crystal & symmetry & system & theory & result & expt. \\
\hline
tetragonal InTlSe$_{2}$ & I4/mcm & - & hybrid DFT (HSE06) & modulus of elasticity in shear (isotropic) 12.4 GPa; isotropic modulus of elasticity E 31.8 GPa; isotropic Poisson ratio ν 0.285; elastic stiffness coefficient c$_{11}$ 38.1 GPa; elastic stiffness coefficient c$_{12}$ 14.6 GPa; elastic stiffness coefficient c$_{13}$ 11.9 GPa & C11 42.11 GPa (single crystal, ultrasonic pulse-echo overlap), C12 12.59 GPa (single crystal, ultrasonic pulse-echo overlap), C13 8.93 GPa (single crystal, ultrasonic pulse-echo overlap) \\
Cu$_{12}$Sb$_{4}$S$_{13}$ tetrahedrite & - & - & DFT-PBEsol & heat of formation -0.2 eV atom⁻¹ & formation enthalpy -929.8 kJ/mol (powder, 298 K, EMF with a Cu+ solid electrolyte) \\
calcite-type GaBO3 & R-3c & - & r²SCAN+D4 & cell length a 4.564 angstrom; c-axis lattice parameter 14.143 angstrom & a = 4.571, c = 14.192 Å (single crystal, 293 K, single-crystal X-ray diffraction) \\
Mg3Al2Si3O12 & Ia-3d & - & rev-vdW-DF2 & modulus of elasticity in shear (isotropic) 87.2 GPa; isotropic modulus of elasticity E 222 GPa; isotropic Poisson ratio ν 0.274; elastic stiffness coefficient c$_{11}$ 282 GPa; elastic stiffness coefficient c$_{12}$ 104 GPa; elastic stiffness coefficient c$_{13}$ 104 GPa & shear modulus 90 GPa (garnet), Poisson's ratio 0.27 (pyrope, 298 K), C11 296.2 GPa (pyrope, garnet, single crystal, 298 K), C12 111.1 GPa (pyrope, garnet, single crystal, 298 K) \\
orthorhombic Ca$_{2}$Ge & - & - & optB86b-vdW & cell length a 7.529 angstrom; b 4.817 angstrom; c-axis lattice parameter 8.962 angstrom & a = 7.734, b = 4.834, c = 9.069 Å (diffraction, on the paper's own axes) \\
La4FeSb2S10 & Pbcm & on the r2SCAN structure & r²SCAN0 & calculated lowest direct bandgap 2.93 eV & - \\
Al$_{2}$Ca$_{3}$Si$_{3}$O$_{12}$ & Ia$\bar{3}$d & - & SCAN & elastic stiffness coefficient c$_{33}$ 332 GPa; elastic stiffness coefficient c$_{44}$ 104 GPa; elastic stiffness coefficient c$_{66}$ 104 GPa & C44 102.9 GPa (grossular garnet, single crystal, 300 K) \\
hexagonal TiB$_{2}$ & - & - & r²SCAN+D4 & cell length a 3.017 angstrom; c-axis lattice parameter 3.203 angstrom & a = 3.04, c = 3.23 Å (C32) \\
RbOs2O6 & Fd-3m & - & RPBE & heat of formation -1.1 eV atom⁻¹ & - \\
rock-salt RbBr & - & - & LAK & elastic stiffness coefficient c$_{33}$ 43.5 GPa; elastic stiffness coefficient c$_{44}$ 4.0 GPa; elastic stiffness coefficient c$_{66}$ 4.0 GPa & C44 3.8 GPa (cubic, single crystal, 300 K) \\
NaMgF3 & Pnma & - & PET-OMAD, Reuss's bound at 300 K, on a structure that the potential relaxed and DFT didn't & bulk elastic modulus 64 GPa & bulk modulus 75.7 GPa (perovskite, 298 K, adiabatic, Voigt-Reuss-Hill average) \\
vysotskite (PdS) & P42/m & - & optB86b-vdW & cell length a 6.466 angstrom; c-axis lattice parameter 6.638 angstrom & a = 6.43, c = 6.63 Å (tetragonal) \\